TiCr3N2 [Imm2, No. 44], on the lattice of TiMo3N2
functional: DFT (r2SCAN)
remark: doubtful
density of electronic states g(E) within roughly 0.2 eV on either side of the Fermi level: 1.058 states/eV per atom

TiSeTe [P-6m2, No. 187], on the lattice of MoSeTe
functional: r2SCAN+rVV10
density of electronic states g(E) within roughly 0.2 eV on either side of the Fermi level: 0.587 states/eV per atom

NbWS3Se [P3m1, No. 156], -2% uniaxial strain along [11-20]
functional: GFN1-xTB (tight binding)
density of electronic states g(E) within roughly 0.2 eV on either side of the Fermi level: 0.754 states/eV per atom
E_strained − E_unstrained: 3.087 meV atom⁻¹
uniaxial stress σ (positive in tension): -3.085 GPa

RuGe2 [Fm-3m, No. 225]
functional: r2SCAN+rVV10
density of electronic states g(E) within roughly 0.2 eV on either side of the Fermi level: 0.781 states/eV per atom
average Fermi velocity: 4.754 10⁵ m/s

HgSiN2 [P3m1, No. 156], at 10 GPa
functional: DFT (LDA)
remark: doubtful
density of electronic states g(E) within roughly 0.2 eV on either side of the Fermi level: 0.074 states/eV per atom

RuWO5 [Amm2, No. 38], +1.5% biaxial strain in the (010) plane
functional: DFT (r2SCAN)
density of electronic states g(E) within roughly 0.2 eV on either side of the Fermi level: 0.275 states/eV per atom
E_strained − E_unstrained: 9.161 meV atom⁻¹
⟨σ∥⟩ (tension positive): 7.679 GPa

PbNdV2O5 [P4/mmm]
functional: DFT-PBEsol
remark: doubtful: the cells may be in different spin or electronic states, so their differences needn't come from the stated change
density of electronic states g(E) within roughly 0.2 eV on either side of the Fermi level: 1.002 states/eV per atom
spin polarization near the Fermi level: 59.19 %

B2 TaMo
functional: vdW-DF-cx
density of electronic states g(E) within roughly 0.2 eV on either side of the Fermi level: 0.594 states/eV per atom
average Fermi velocity: 7.969 10⁵ m/s
direction-averaged Drude plasma frequency: 8.136 eV
direction-averaged ρλ: 6.693 10⁻¹⁶ Ω m²

ordered Sn1.5Si0.5C3 [R3m, No. 160]
functional: DFT (LDA)
density of electronic states g(E) within roughly 0.2 eV on either side of the Fermi level: 0.162 states/eV per atom

TaSiCSn [Pmm2, No. 25], at 10 GPa
functional: AM05
density of electronic states g(E) within roughly 0.2 eV on either side of the Fermi level: 0.516 states/eV per atom
average Fermi velocity: 4.036 10⁵ m/s

Heusler Rh2MnSn [Fm-3m, No. 225]
functional: WC
density of electronic states g(E) within roughly 0.2 eV on either side of the Fermi level: 0.481 states/eV per atom
average Fermi velocity: 4.220 10⁵ m/s
spin polarization near the Fermi level: 11.07 %
largest atomic spin magnetic moment: 3.901 μB

Ti2MoN3 [P-3m1, No. 164], at 4.5 GPa
functional: DFT (LDA)
density of electronic states g(E) within roughly 0.2 eV on either side of the Fermi level: 0.499 states/eV per atom

SbGa2As3 [Imm2]
functional: DFT (r2SCAN)
density of electronic states g(E) within roughly 0.2 eV on either side of the Fermi level: 0.134 states/eV per atom

CuTe, sheet, +0.5% biaxial strain in its plane
functional: DFT (r2SCAN)
density of electronic states g(E) within roughly 0.2 eV on either side of the Fermi level: 0.311 states/eV per atom

Re2AgIn [P4/mmm], on the lattice of Re2AgAl
functional: DFT (r2SCAN)
density of electronic states g(E) within roughly 0.2 eV on either side of the Fermi level: 0.842 states/eV per atom
average Fermi velocity: 4.145 10⁵ m/s

hexagonal MoP
functional: DFT (r2SCAN)
density of electronic states g(E) within roughly 0.2 eV on either side of the Fermi level: 0.379 states/eV per atom
average Fermi velocity: 6.302 10⁵ m/s

HfTi2N3 [P-3m1, No. 164]
functional: DFT-PBEsol
density of electronic states g(E) within roughly 0.2 eV on either side of the Fermi level: 0.351 states/eV per atom

ZrVW [Imma, No. 74]
functional: DFT-PBEsol
density of electronic states g(E) within roughly 0.2 eV on either side of the Fermi level: 1.118 states/eV per atom

Na3Hg2 [P4/mbm, No. 127]
functional: DFT-PBE
remark: doubtful
density of electronic states g(E) within roughly 0.2 eV on either side of the Fermi level: 0.547 states/eV per atom

PtAu [R-3m], -1.6% biaxial strain in the (0001) plane
functional: DFT-PBE
density of electronic states g(E) within roughly 0.2 eV on either side of the Fermi level: 0.510 states/eV per atom
average Fermi velocity: 7.103 10⁵ m/s

LaFeO3 [R-3c, No. 167], at 3 GPa
functional: DFT (LDA)
density of electronic states g(E) within roughly 0.2 eV on either side of the Fermi level: 0.470 states/eV per atom
spin polarization near the Fermi level: -64.68 %
largest atomic spin magnetic moment: 2.788 μB
lab value: LaFeO3 (Pnma) at ambient pressure: ordered moment = 4.65 μB (for Fe, 43 K, neutron powder diffraction)

Ta3Ru2 [P4/mmm, No. 123], +1% biaxial strain in the (100) plane
functional: DFT-PBEsol
density of electronic states g(E) within roughly 0.2 eV on either side of the Fermi level: 0.964 states/eV per atom
E_strained − E_unstrained: 0.467 meV atom⁻¹
⟨σ∥⟩ (tension positive): 0.610 GPa

RhAl4 [I4/m, No. 87], on the lattice of CoAl4
functional: DFT (r2SCAN)
density of electronic states g(E) within roughly 0.2 eV on either side of the Fermi level: 0.287 states/eV per atom

NbW [Pm-3m, No. 221]
functional: DFT-PBEsol
density of electronic states g(E) within roughly 0.2 eV on either side of the Fermi level: 0.567 states/eV per atom
average Fermi velocity: 8.422 10⁵ m/s
shear modulus (VRH average): 88.21 GPa
isotropic Young's modulus in the Voigt–Reuss–Hill (VRH) scheme: 236.9 GPa
relative energy vs. the Cmmm polymorph: 4.60 meV atom⁻¹

ZrVSi [P4/nmm], +4.5% shear strain between [001] and [100]
functional: DFT-PBE
density of electronic states g(E) within roughly 0.2 eV on either side of the Fermi level: 0.502 states/eV per atom
E_strained − E_unstrained: 10.78 meV atom⁻¹
shear stress: 4.640 GPa

TiRu [Pm-3m, No. 221], on the lattice of TiCo
functional: DFT-PBEsol
density of electronic states g(E) within roughly 0.2 eV on either side of the Fermi level: 0.254 states/eV per atom
average Fermi velocity: 8.131 10⁵ m/s

fcc Pd
functional: r2SCAN+rVV10
density of electronic states g(E) within roughly 0.2 eV on either side of the Fermi level: 2.034 states/eV per atom
average Fermi velocity: 2.960 10⁵ m/s

SiGe [P63/mmc]
functional: DFT (r2SCAN)
density of electronic states g(E) within roughly 0.2 eV on either side of the Fermi level: 0.337 states/eV per atom
average Fermi velocity: 11.79 10⁵ m/s
shear modulus (VRH average): 33.03 GPa
isotropic Young's modulus in the Voigt–Reuss–Hill (VRH) scheme: 87.13 GPa
relative energy vs. the Cm polymorph: 456.8 meV atom⁻¹

LaB6 [Pm-3m, No. 221]
functional: DFT-PBE
density of electronic states g(E) within roughly 0.2 eV on either side of the Fermi level: 0.134 states/eV per atom

L12 ScGa3
functional: DFT (LDA)
density of electronic states g(E) within roughly 0.2 eV on either side of the Fermi level: 0.401 states/eV per atom

TiMoCSi [R3m, No. 160]
functional: DFT (r2SCAN)
density of electronic states g(E) within roughly 0.2 eV on either side of the Fermi level: 0.734 states/eV per atom
average Fermi velocity: 3.555 10⁵ m/s

Ti3Co3Ge2Si [P-62m, No. 189], -1% biaxial strain in the (0001) plane
functional: DFT-PBEsol
remark: doubtful: the average over energy may be far from the value at the Fermi level itself, and can even change the other way
density of electronic states g(E) within roughly 0.2 eV on either side of the Fermi level: 0.776 states/eV per atom